DFT results

Zr$_3$Mo$_3$C$_4$ (zirconium molybdenum carbide) (C2) was studied in r²SCAN, where its electron-phonon coupling constant λ equals 0.722 and its electrons' mean free path at 300 K equals 1.889 nm. Within PBEsol, PdHgS$_2$ (palladium mercury sulfide) (P3m1) is found to have an elastic constant C11 of 89.47 GPa, an elastic constant C12 of 59.82 GPa, an elastic constant C13 of 43.91 GPa, an elastic constant C33 of 52.21 GPa and an elastic constant C44 of 0.40 GPa. Within r²SCAN, intermetallic Pd$_3$PtAl$_8$ (Pm-3m) is found to have a volume of 17.1 Å³ per atom. Sc$_3$Zn$_4$Si$_2$ (scandium zinc silicide) (P-62m) was studied in PET-MAD-S 1.6 (machine-learned potential), where its volume equals 16.4 Å³ per atom. ZnLu$_2$O$_4$ (zinc lutetium oxide) (Fd-3m) was studied in r²SCAN, where its formation energy equals -3.09 eV per atom. TiTa4 (R-3m) (-1.2% biaxial strain in the (0001) plane) was studied in HSE06, where its volume equals 17.6 Å³ per atom. Ir2In2B (Immm) (at 4.5 GPa) was studied in r²SCAN, where its density of states within about 0.2 eV of the Fermi level equals 0.298 states/eV per atom. Cu$_2$TlCsBr$_3$Cl (P1) was studied in PBEsol, where its volume equals 32.7 Å³ per atom. Within HSE06, intermetallic HfCu (P4/nmm) (at the lattice parameters of HfPd) is found to have a theoretical band gap of 0.00 eV. In$_3$Ga$_2$As$_5$ (indium gallium arsenide) (R3m) (ε$_{biax}$ = +3% in the (0001) plane) was studied in PBEsol (remark: without LO-TO splitting), where its highest zone-center phonon frequency equals 251 cm⁻¹. In experiments on unstrained In0.6Ga0.4As (alloy, F-43m), the highest zone-centre phonon is 255 cm⁻¹ (far-infrared reflectivity). Within HSE06, InAlP2 (R3m) is found to have a theoretical band gap of 1.94 eV. Experiment gives Al0.5In0.5P (alloy, F-43m) a smallest direct gap of 2.61 eV (film, 6e+17 carriers per cm³, p-type cladding layer in laser structure, photoreflectance). GdScO$_2$ (gadolinium scandium oxide) (R-3m) (at 8 GPa) was studied in r²SCAN (remark: without LO-TO splitting), where its highest zone-center phonon frequency equals 674 cm⁻¹. intermetallic TaMn$_4$Ru (F-43m) (+2% biaxial strain parallel to (111), zero out-of-plane strain) was studied in PBEsol, where its density of states within about 0.2 eV of the Fermi level equals 1.016 states/eV per atom, its energy relative to the unstrained cell equals 19.87 meV/atom and its mean in-plane stress, positive in tension equals 12.58 GPa. Within PBEsol, intermetallic ZrCuGaAl (Pmmm) is found to have a resistivity at 300 K of 15.8 μΩ cm. Within HSE06, K$_4$Sr$_4$AsPBi$_2$ (I4mm) is found to have a theoretical band gap of 1.26 eV. Within r²SCAN, Cr2GaB (P63/mmc) is found to have a lowest optical phonon at the zone centre (negative if imaginary) of 108.9 cm⁻¹. Within r²SCAN, Ta2NbV3 (R-3m) is found to have a formation energy of -0.05 eV per atom. BaW$_2$Se$_6$ (barium tungsten selenide) (C2/m) was studied in HSE06 (remark: without LO-TO splitting), where its highest zone-center phonon frequency equals 293 cm⁻¹. 3R-silver aluminate (ε$_{biax}$ = -0.75% in the (10-10) plane) was studied in HSE06, where its theoretical band gap equals 2.91 eV. In experiments on unstrained AgAlO2 (R-3m), the optical gap is 3.6 eV (powder, diffuse reflectance). LiScPtSi (lithium scandium platinum silicide) (F-43m) (ε$_{biax}$ = -1% in the (001) plane) was studied in DSH, where its theoretical band gap equals 1.35 eV. AgCuTl2Te4 (I-4) (on the lattice of AgCuIn2Te4) was studied in PBEsol, where its theoretical band gap equals 0.00 eV. Within PBEsol, Y2ZrP3 (I4/mmm) (+0.5% biaxial strain in the (001) plane) is found to have a lowest optical phonon at the zone centre (negative if imaginary) of 103.6 cm⁻¹. Within PBEsol, L12 TiNi3 (Pm-3m) is found to have a bulk modulus of 214 GPa. Within MS-PBEl, Pt$_2$SSe$_3$ (Cm) is found to have a density of states within about 0.2 eV of the Fermi level of 0.055 states/eV per atom.